First-principles data

Q: What does r²SCAN+rVV10 give for Sc5Ni4Ge6 (No. 71)?
A: The G is 71 GPa and the modulus of elasticity is 179 GPa.

Task: estimate the r²SCAN0 result for AgMg15Si8O32 (No. 12).
Answer: theoretical energy gap 2.89 eV

Task: estimate the DFT-PBEsol result for Sc3SnC (Pm-3m).
Answer: net magnetic moment μ 0.00 Bohr magnetons per atom

Task: estimate the DFT (r2SCAN) result for the (100) surface of CuCo2S4 (No. 227) (remark: on (100), next to Co and S).
Answer: energy barrier for H2 dissociation from the molecularly adsorbed state (r²SCAN) 0.71 eV, r²SCAN barrier height E_b for dissociative chemisorption of gaseous H2 0.491 eV, final-state energy for H2 dissociation onto adjacent sites (r2SCAN) 0.02 eV and r2SCAN transition-state energy for H2 dissociation 0.49 eV

Experimentally, the (110) surface of InP (F-43m) has a surface energy of 0.86 J/m² ((110) face, fracture surface energy).
Q: What does r²SCAN+rVV10 give for the (110) surface of zinc-blende InP (No. 216)?
A: The surface energy is 0.85 J/m^2.

Measurements on TiTe2 (P-3m1) find a density of 6.26 g/cm³ (CdI2 type, X-ray diffraction).
Task: estimate the rev-vdW-DF2 result for CdI2-type TiTe2.
Answer: D_calc 6.32 g/cm3, energy relative to the most stable decomposition products -29 meV per atom and density of states at the Fermi level 0.51 per eV per atom

Q: What does DFT (r2SCAN) give for Sc4SeS4 (No. 87)?
A: The bulk modulus B_0 is 83 GPa.

Task: estimate the DFT (r2SCAN) result for Cu54Au11 (P-6).
Answer: D_calc 11.35 g/cm3, energy relative to the most stable decomposition products 59 meV per atom, cohesion energy 3.78 eV atom⁻¹ and density of states at the Fermi level 0.30 per eV per atom

Experiment gives MgGeO3 (Pbca) an optical gap of 5.68 eV (polycrystal, 295 K, diffuse reflectance).
Task: estimate the DD-r²SCANH with spin-orbit coupling result for clinopyroxene MgGeO3 (C2/c).
Answer: theoretical energy gap 6.40 eV

Q: What does RPBE give for the (0001) surface of MgTi3Co4 (No. 166) (remark: on the Co side of (0001), next to Co and Ti)?
A: The RPBE energy of NH3 fragments coadsorbed on neighboring sites is -1.51 eV.

Q: What does DFT (r2SCAN) give for Ta4Pd (No. 69)?
A: The elongation of the crystal's equilibrium form is 1.03, the flatness of the Wulff polyhedron is 1.19, the percentage area of the main crystallographic form in the equilibrium habit is 33.5 %, the mean specific surface energy of the Wulff polyhedron is 2.39 J/m^2, the 5 nm particle formation energy is 0.210 eV atom⁻¹ and the sphericity of the equilibrium crystal shape is 0.94.

Q: What does DFT (r2SCAN) give for TaPd6Ag (No. 123)?
A: The bulk modulus B_0 is 182 GPa.

Q: What does DFT (r2SCAN) give for Hf2InGa2 (No. 127)?
A: The cell volume per atom is 18.8 Å³/atom.

Q: What does DFT (r2SCAN) give for the (20-21) surface of Ti2Mn3Si (No. 194)?
A: The surface energy is 2.29 J/m^2.

Q: What does HSE06+D3 give for AgCuInGaTe4 (No. 82)?
A: The theoretical energy gap is 1.27 eV.

Q: What does DFT (r2SCAN) give for Fe5Ni2 (No. 12)?
A: The mean specific surface energy of the Wulff polyhedron is 2.375 J/m^2, the flatness of the Wulff polyhedron is 1.01, the elongation of the crystal's equilibrium form is 1.01, the sphericity of the equilibrium crystal shape is 0.96 and the 5 nm particle formation energy is 0.190 eV atom⁻¹.